* CsCuO2 (Cmcm): DFT-HSE06 volume 22.1 Å³ per atom [experimental value: volume 21.59 Å³/atom (diffraction)]